Calculated properties

PET-OMat-S (machine-learned potential) gives LiZnCdGaSe4 [I-4] (+0.75% biaxial strain in the (110) plane) a total energy per atom referenced to zero strain of 0.677 meV atom⁻¹ and a mean in-plane stress (negative in compression) of 0.566 GPa. rev-vdW-DF2 gives Hf2W2SSe7 [P3m1] (remark: doubtful) a unit-cell edge length c of 24.46 angstrom. r2SCAN meta-GGA gives LuPt2Al2 [P4/nmm] (+2% strain applied along the [110] axis) a calculated bandgap energy of 0.0 eV. HSE06 hybrid DFT gives Cd2SeTe [P3m1] (+2% (11-20) biaxial strain) a calculated smallest valence-to-conduction band gap at the same k-point of 0.842 eV, a total energy per atom referenced to zero strain of 4.965 meV atom⁻¹ and a mean in-plane stress (negative in compression) of 1.368 GPa. DFT (PBEsol) predicts that BaLa2MnS5 [I4/mcm] (spins antiparallel between neighbouring (101) planes) has a maximum spin magnetic moment on a single atom of 3.801 μB and a total energy relative to the ferromagnetically initialized calculation of -76.14 meV per Mn atom. When BaLa2MnS5 (I4/mcm) is measured, the ordered moment is 4.21 μB (for Mn, 7 K, powder neutron diffraction). DFT (PBEsol) predicts that TaWCr2C4 [C2/m] has a bulk modulus of 310 GPa. r2SCAN meta-GGA predicts that BaCuPSe4 [I-4] (fixed BaCuPS4 cell) has an elastic modulus C11 of 56.06 GPa, an elastic modulus C12 of 28.63 GPa, an elastic modulus C13 of 40.42 GPa, an elastic modulus C33 of 49.73 GPa and an elastic modulus C44 of -1.55 GPa. DFT (PBEsol) predicts that UIr2Ge2 [I4/mmm] (+1% (001) biaxial strain) (remark: not the ground state) has a wavenumber of the lowest-lying optical phonon at the Brillouin zone centre (negative if imaginary) of 89.10 cm-1. SevenNet-0 (machine-learned potential) gives Bi3Se3O [P63/m] a wavenumber of the lowest-lying optical phonon at the Brillouin zone centre (negative if imaginary) of -27.90 cm-1. rVV10 predicts that ZrPtS4 [P2/m] (remark: doubtful) has a mh* (harmonic average over directions) of 0.599 mₑ. HSE03 gives Mn5Mo2 [I4/mmm] a density of states within about 0.2 eV of the Fermi energy of 0.656 states/eV per atom, a spin polarisation of the electronic states near the Fermi level of -8.10 % and a maximum spin magnetic moment on a single atom of 4.318 μB. PET-OMat-S (machine-learned potential) predicts that PbMn6Te7 [R3m] (remark: without LO-TO splitting) has a highest phonon wavenumber at q = 0 (without LO–TO splitting) of 186 cm-1. r²SCAN+D3(BJ) gives C4H5F2NO2 [P2_1/c] a volume of 9 Å^3/atom. Measurements on C4H5F2NO2 (P21/c) find a volume of 9.49 Å³/atom (293 K, diffraction). DFT-LDA gives CuO2 [R-3m] a volume of 9 Å^3/atom. In experiments on CuO2 (Fmmm), the volume is 18.93 Å³/atom (diffraction). CHGNet 0.3.0 (machine-learned potential) gives Sc4SnSe3 [Cmmm] (-1.5% (010) biaxial strain) a volume of 22 Å^3/atom. r²SCAN+rVV10 gives PbGe2Si5 [Pmm2] (at a pressure of 6 GPa) a calculated bandgap energy of 0.0 eV. r2SCAN meta-GGA gives Ag2Te3 [Fdd2] (under +5.4% shear between [001] and [100]) a total energy per atom referenced to zero strain of 5.090 meV atom⁻¹ and a shear stress of 0.953 GPa. DFT-LDA gives Ta6FeP2 [P-62m] (under +1.12% shear between [1-100] and [11-20]) a density of states within about 0.2 eV of the Fermi energy of 0.713 states/eV per atom. r2SCAN meta-GGA predicts that PtCd3 [I4/mmm] has a crystal density of 11.96 g/cm^3, an average distance from each atom to its closest neighbor of 2.925 angstrom, a cell parameter a of 4.136 angstrom, a unit-cell edge length c of 8.638 angstrom and an average nearest-neighbor distance at the 12-coordinate Cd site of 2.968 angstrom. OFR2 predicts that Mn3Si [Pm-3n] has a net magnetization of 0.6 μ_B/atom. DFT (PBEsol) predicts that BaMn2Ge2 [I4/mmm] (ISPIN = 1) has a volume of 19 Å^3/atom. LAK gives HgMg4Se2Te3 [R3m] (+1.6% strain applied along the [11-20] axis) a calculated bandgap energy of 1.2 eV. HSE06 hybrid DFT predicts that chalcopyrite AgGaS2 [I-42d] has a formation enthalpy of -0.6 eV/atom. Experimentally, it has a formation enthalpy of -302.8 kJ/mol, or -0.7846 eV/atom (298 K, EMF). r2SCAN meta-GGA predicts that Nb3WFe2 [P4/mmm] (spins alternating (100) planes) has a volume of 15 Å^3/atom. HSE06 hybrid DFT predicts that BePb4S3Se2 [I4/mmm] has a crystal density of 6.653 g/cm^3, an average distance from each atom to its closest neighbor of 2.501 angstrom, a cell parameter a of 4.263 angstrom, a unit-cell edge length c of 30.00 angstrom and an average nearest-neighbor distance at the 2-coordinate Be site of 2.042 angstrom. PBEsol+DMFT predicts that PtAuNiGa [P4/nmm] has a largest paramagnetic-state d-shell local moment at long times of 0.238 μB, a largest instantaneous d-shell magnetic moment of 0.997 μB and a quasiparticle mass enhancement factor m*/mb of 1.623. PET-OMAD-S (machine-learned potential) predicts that NbIr2Al [Fm-3m] has a volume of 15 Å^3/atom. vdW-DF-C09 gives LaBiH2I4 [C2/m] a CBM effective mass of 0.52 mₑ. rVV10 predicts that ZrTaSe2Te2 [P-3m1] (remark: without LO-TO splitting) has a highest phonon wavenumber at q = 0 (without LO–TO splitting) of 252 cm-1. MACE-MPA-0 (machine-learned potential) gives HfTa2VC3 [R3m] (remark: without LO-TO splitting) a highest phonon wavenumber at q = 0 (without LO–TO splitting) of 665 cm-1. HSE06 hybrid DFT predicts that KLiMnCl6 [P312] (remark: doubtful) has a mh* (harmonic average over directions) of 5.885 mₑ. DFT (PBEsol) predicts that KO3I [P2_1/m] (remark: without LO-TO splitting) has a highest phonon wavenumber at q = 0 (without LO–TO splitting) of 773 cm-1.